Calculated properties

Formula  Symmetry  System  Theory  Remark  Result
Ni4Sr3  P31m, No. 157  -  r2SCAN+rVV10  -  density 4.55 g/cm^3; energy above the convex hull of competing phases 66 meV atom⁻¹; cohesive energy (E_coh) 3.60 eV atom⁻¹; density of states at the Fermi energy 0.65 per eV per atom
Al34(NH)4(NH2)N31  Cm  -  r²SCAN  -  elastic shear modulus 116 GPa; Young's modulus E 288 GPa
Zr20Y17N40  R3m, No. 160  -  r²SCAN  -  bulk elastic modulus 192 GPa
Ba7Sr6HgO28  P-1, No. 2  -  r²SCAN  -  elastic shear modulus 33 GPa; Young's modulus E 85 GPa
ordered Hg0.75Zn0.25S  P-43m, No. 215  -  r2SCAN+rVV10  -  bulk elastic modulus 66 GPa
FeBa2S4  Pnma, No. 62  pH: 7  a Pourbaix diagram (r2SCAN+rVV10, with tabulated energies of ions and oxides)  -  energy above the Pourbaix hull at pH = 7 and E = 0 V 0.34 eV atom⁻¹; fraction of atoms, not counting oxygen and hydrogen, that pass into solution or the gas phase at pH 7 and a potential of 0 V 100 %; Pilling–Bedworth ratio for the O-containing solids formed at pH 7 and 0 V 0.0
Ni5Nb2Si3P3S2  P3m1, No. 156  -  r²SCAN  -  average volume per atom 14.4 A^3/atom
Ag4Hg4V3O16As  P2, No. 3  -  r²SCAN  -  calculated band gap 1.42 eV
Ta16S33  R3m, No. 160  -  r2SCAN+rVV10  the magnetic order is undecided  magnetic moment per atom 0.04 μB per atom
Al4GaTi2Ge  Cmmm, No. 65  -  PBEsol  -  ΔH_f -0.44 eV atom⁻¹
Mg3Ca3Ag4Li2F18  P4/mbm, No. 127  -  r2SCAN+rVV10  -  calculated band gap 2.76 eV
Pd2Te3S  P-3m1  -  r2SCAN+rVV10  -  magnetic moment per atom 0.00 μB per atom
Cu3Ba3NaP3  R3m, No. 160  -  r2SCAN+rVV10  -  ΔH_f -0.71 eV atom⁻¹
RbClO4  Pnma  (001) surface  DD-RSH-CAM, as a correction to r2SCAN+rVV10  -  E_vac − E_VBM (DD-RSH-CAM) 10.91 eV; electron affinity (EA) from the DD-RSH-CAM hybrid functional -0.68 eV
Zr15C13O4  P-3m1, No. 164  -  r²SCAN  -  bulk elastic modulus 124 GPa
IrAlO3  P63/mmc, No. 194  (10-13) facet  r²SCAN  -  surface energy 2.41 J/m2
Cu2AgCs3Te2S  Cmcm, No. 63  -  r2SCANh  -  ΔH_f -0.83 eV atom⁻¹
CaCdAsO5H  C2/c, No. 15  -  r²SCAN  -  density 4.22 g/cm^3; energy above the convex hull of competing phases 17 meV atom⁻¹; cohesive energy (E_coh) 4.37 eV atom⁻¹
Bi4FeGa3O12  R3c  -  r2SCAN+U  -  bulk elastic modulus 115 GPa
antiperovskite InLa3N  -  (110) facet  PBEsol  -  surface energy 1.07 J/m2
ordered Sn0.2Ge0.8  I41/a, No. 88  (130) facet  r2SCAN+rVV10  -  surface energy 1.22 J/m2
Nb6HgS14  P1, No. 1  -  r2SCAN+rVV10  -  ΔH_f -1.00 eV atom⁻¹
Cd2SnGeAs4  I-4  -  r2SCAN+rVV10  -  bulk elastic modulus 61 GPa
AlAuO2  R-3m, No. 166  -  r²SCAN  -  density 9.54 g/cm^3; energy above the convex hull of competing phases 15 meV atom⁻¹; cohesive energy (E_coh) 5.26 eV atom⁻¹